Simulation summary

Within PW91, an In atom occupying a Cd lattice site (site 2 of 2) in trigonal MgCd2Zn3O6 (space group P3m1, No. 156) (1/6 substitution) (remark: doubtful: it includes the strain energy of another functional's geometry) is found to have a substitution energy of -0.66 eV.
Sn4Ge8Se3STe8 (space group P3m1) was studied in RPBE (remark: doubtful: it includes the strain energy of another functional's geometry), where its energy of mixing from SnGe2SeTe2 and SnGe2STe2 in the P3m1 structure equals 0.138 meV/atom.
cubic ordered KTa0.5Nb0.5O3 (space group Fm-3m, No. 225) was studied in PBEsol, where its lattice constant a equals 7.976 Å, its density equals 5.864 g/cm³, its mean distance to the nearest neighbour equals 2.158 Å and its mean distance from K to its 12 nearest neighbours equals 2.820 Å.
the wurtzite-derived ZnSiN2(100) surface (13.1 Å slab) was studied in PBE (remark: doubtful: it includes the strain energy of another functional's geometry), where its surface energy equals 1.91 J/m².
the orthorhombic ZrSi3O8(010) surface (space group Cmmm, No. 65) (9.5 Å slab) was studied in HSE06@PBE, where its ionization potential equals 7.99 eV.
orthorhombic ordered Ga0.5Al0.5P (space group Pmc2_1, No. 26) was studied in r2SCAN, where its energy of formation equals -0.63 eV per atom.
Within HSE06@PBE, an isolated sheet of orthorhombic GeSe (thickness of 4 layers) is found to have a calculated band gap of 1.26 eV. Measurements on GeSe (Pnma) find a band gap of 1.26 eV (nanostructure, 4 layers, diffuse reflectance).
A neutral Zn monovacancy in rhombohedral ordered Mg0.5Zn0.5SnO3 (space group R3, No. 146) (40 atoms per supercell) was studied in PBEsol, where its net spin moment of the cell equals 2 μB and its largest spin moment on one atom equals 0.220 μB.
Within r2SCAN+rVV10, orthorhombic MnNiF4 (space group Cmmm, No. 65) is found to have a largest spin moment on one atom of 4.147 μB.
the rhombohedral ordered ZnS0.25Se0.75(11-20) surface (space group R3m, No. 160) (3.9 Å slab) was studied in SevenNet-l3i5+D3(BJ) (machine-learned potential), where its surface energy equals 0.52 J/m².
Within SevenNet-l3i5 (machine-learned potential), In4Al2PAs5 (space group Cm) is found to have a volume of 27.0 Å³ per atom.
A neutral Ca monovacancy in tetragonal CaCuF4 (space group I4/mcm, No. 140) (24 atoms per supercell) was studied in r2SCAN, where its net spin moment of the cell equals 2 μB and its largest spin moment on one atom equals 0.434 μB.
the Heusler LiAg2Sn(110) surface (space group Fm-3m, No. 225) (6.9 Å slab) was studied in PBE (remark: doubtful: it includes the strain energy of another functional's geometry), where its surface energy equals 0.63 J/m².
Within r2SCAN+rVV10, a N atom occupying a S lattice site (6-fold site) in orthorhombic CsFeS2 (space group Imm2, No. 44) (1/16 substitution) (remark: doubtful: it includes the strain energy of another functional's geometry) is found to have a substitution energy of 2.51 eV.
Within PBE, the orthorhombic NbTiO4(010) surface (space group Cmmm, No. 65) (10.2 Å slab) is found to have a density of states within about 0.2 eV of the Fermi level of 0.595 states/eV per atom.
Within r2SCAN, a neutral S vacancy (site 2 of 5) in W2V2S5Te3 (space group Cm) (24-atom cell) is found to have a density of states within about 0.4 eV of the Fermi level of 0.388 states/eV per atom, a spin polarisation near the Fermi level of -8.98 %, a net spin moment of the cell of 3.234 μB and a largest spin moment on one atom of 0.758 μB.
Within PBEsol, the rhombohedral Pb3CdTe4(11-20) surface (space group R-3m, No. 166) (11.2 Å slab) is found to have an electron affinity of 4.09 eV.
The (0001) surface of Pt2Sn3 (space group P63/mmc) (19.5 Å film) was studied in LDA, where its work function equals 4.23 eV.
Within PBE0@PBE, the tetragonal BaLiTeF(100) surface (space group P4/nmm, No. 129) (8.9 Å slab) is found to have an ionization potential of 4.78 eV.
monoclinic HfZrTiMoSi8 (space group P2, No. 3) was studied in SevenNet-0 (machine-learned potential), where its energy of formation equals -0.56 eV per atom.
The (001) surface of rutile HfO2 (space group P42/mnm) (6.4 Å film) was studied in PBEsol, where its surface energy equals 1.72 J/m².
Within HSE06, the (11-20) surface of ScGaN2 (space group P3m1) (10.1 Å film) is found to have an ionization potential of 4.96 eV.
GaScAl2B2N6 (space group Cm) was studied in PBE, where its density equals 3.907 g/cm³, its mean distance to the nearest neighbour equals 1.735 Å, its lattice constant a equals 10.99 Å, its lattice constant b equals 3.035 Å, its lattice constant c equals 7.134 Å and its β of the conventional cell equals 101.6 °.
cubic Rb2KScH6 (space group Fm-3m, No. 225) was studied in PBE, where its static permittivity equals 15.1.
Within LDA, a La atom occupying a Th lattice site in tetragonal ThSiO4 (space group I4_1/amd, No. 141) (1/8 substitution) (remark: doubtful: it includes the strain energy of another functional's geometry) is found to have a substitution energy of 3.76 eV.
the orthorhombic PtNiGeSi(010) surface (space group Pmc2_1, No. 26) (17.7 Å slab) was studied in PBE, where its work function equals 4.68 eV.
The (11-20) surface of HfZrN2 (space group P-6m2) (7.9 Å film) was studied in optB88-vdW, where its work function equals 4.02 eV.
Within PBEsol, Li2GeSe3 (space group Cc) (remark: doubtful: it includes the strain energy of another functional's geometry) is found to have an energy of formation of -0.74 eV per atom.
The (10-11) surface of Li2SnN2 (space group P-3m1) (10.1 Å film) was studied in revTPSS (remark: doubtful: it includes the strain energy of another functional's geometry), where its surface energy equals 0.90 J/m².
Within r2SCAN+D3(BJ), a sheet of Hf2ZrTiS8 (space group P2/m) (3 layers) is found to have a mean distance to the nearest neighbour of 2.496 Å, a height between the outermost atoms of 14.64 Å and a mean spacing of the layers of 5.843 Å.
Within r2SCAN, tetragonal LiSrN (space group P4_2/mmc, No. 131) is found to have a calculated widest gap near the Fermi level of 0.653 eV and a calculated gap between filled and empty levels of 0.653 eV.
A neutral Mn monovacancy in beta-MnO2 (space group P4_2/mnm, No. 136) (24 atoms per supercell) was studied in PBEsol, where its density of states within about 0.4 eV of the Fermi level equals 0.480 states/eV per atom, its spin polarisation near the Fermi level equals -15.09 %, its net spin moment of the cell equals 3.471 μB and its largest spin moment on one atom equals 2.249 μB.